Within PET-MAD-S 1.6 (machine-learned potential), V12As3P [Fm-3] is found to have a heat of formation of -0.57 eV/atom.
Sr3RhC3P2N [Pm] was studied in SCAN0, where its calculated direct band gap equals 1.488 eV.
Mn6S4SeTe [#8] (+1% strain applied along the [001] axis) was studied in DFT-HSE06 (remark: not the ground state), where its longest Se–X distance (X = first-shell neighbor) equals 2.595 Å and its ⟨ε⊥⟩ equals -0.356 %.
Within GW (G0W0@r2SCAN), Au3K2CsC6 [#12] is found to have a calculated VBM–CBM gap of 3.74 eV.
GaS [#166] (+2.4% strain along [11-20], no Poisson relaxation) was studied in rev-vdW-DF2, where its directional harmonic mean hole mass ⟨1/mh*⟩⁻¹ equals 0.359 m0, its strain energy per atom equals 3.583 meV/atom and its stress along the uniaxial loading direction (positive for tension) equals 2.351 GPa.
Within DFT-r2SCAN, Ga7P2Bi2Sb3 [#160] (under an applied pressure of 6 GPa) is found to have an average volume per atom of 24.8 Å³ per atom.
Gd2MoO6 [I-42m] (at 4 GPa) was studied in DFT-HSE06, where its largest local spin magnetic moment μ_spin equals 6.843 μ_B.
Within DFT-HSE06, Ga5Sb3N5As3 [#6] is found to have a density of states within about 0.4 eV of the Fermi energy of 0.176 states/eV per atom.
Al2PtRh [#225] was studied in MACE-MPA-0 (machine-learned potential) (remark: without LO-TO splitting), where its highest optical phonon frequency at Γ equals 276 cm⁻¹.
Sn2Cr [#180] ((0001) biaxial strain, ε = +1.5%) was studied in optB88-vdW, where its magnetic moment equals 0.83 μB/atom.
CuPt4Co3 [#123] was studied in HSE03, where its density of states within about 0.2 eV of the Fermi energy equals 0.413 states/eV per atom, its spin polarization near EF equals -40.52 % and its largest local spin magnetic moment μ_spin equals 2.470 μ_B.
Al2GaScO6 [#164] was studied in PET-OMat-S (machine-learned potential), where its average volume per atom equals 10.3 Å³ per atom.
In the lab, TiPbO3 (P4mm) shows a volume of 12.66 Å³/atom (90 K, diffraction). Within WC, TiPbO3 [#38] is found to have an average volume per atom of 12.4 Å³ per atom.
AgCo3Ru [#160] (under an applied pressure of 2 GPa) was studied in DFT (LDA), where its density of states within about 0.2 eV of the Fermi energy equals 1.261 states/eV per atom, its spin polarization near EF equals -33.81 % and its largest local spin magnetic moment μ_spin equals 1.653 μ_B.
Within DD-r2SCANH, C3H12GaN [#160] (under an applied pressure of 2 GPa) is found to have a calculated VBM–CBM gap of 8.73 eV.
FeLu2O4 [#139] was studied in DFT-r2SCAN (remark: doubtful), where its average volume per atom equals 11.7 Å³ per atom.
Hf3Ge2 [#127] (+6.75% shear, axes [001] and [110]) was studied in rev-vdW-DF2, where its density of states within about 0.2 eV of the Fermi energy equals 0.714 states/eV per atom.
Within WC, TiV2HfN2 [#6] (remark: doubtful: it includes the strain energy of another functional's geometry) is found to have a heat of formation of -1.13 eV/atom.
As measured, PtFe (P4/mmm) has a net moment of 1.7 μB/atom. Within DFT-PBEsol, L10 PtFe is found to have a magnetic moment of 1.60 μB/atom.
KSrP [P4/nmm] was studied in DFT-PBEsol, where its elastic stiffness coefficient c44 equals 0.20 GPa and its median energy of optical transitions equals 3.449 eV.
Within DFT-PBEsol, VW2O6 [#136] (remark: doubtful) is found to have a heat of formation of -2.15 eV/atom.
Within r2SCAN+rVV10, Pt2Ni3Co5 [#38] (+6.75% shear, axes [010] and [001]) is found to have a density of states within about 0.2 eV of the Fermi energy of 0.843 states/eV per atom, a spin polarization near EF of -66.63 % and a largest local spin magnetic moment μ_spin of 2.110 μ_B.
Within DFT-PBEsol, PtCs2F6 [#225] is found to have an average volume per atom of 20.0 Å³ per atom.
Hg2Sn4S3Te3 [#6] (under an applied pressure of 3 GPa) was studied in DFT-HSE06, where its average volume per atom equals 27.9 Å³ per atom.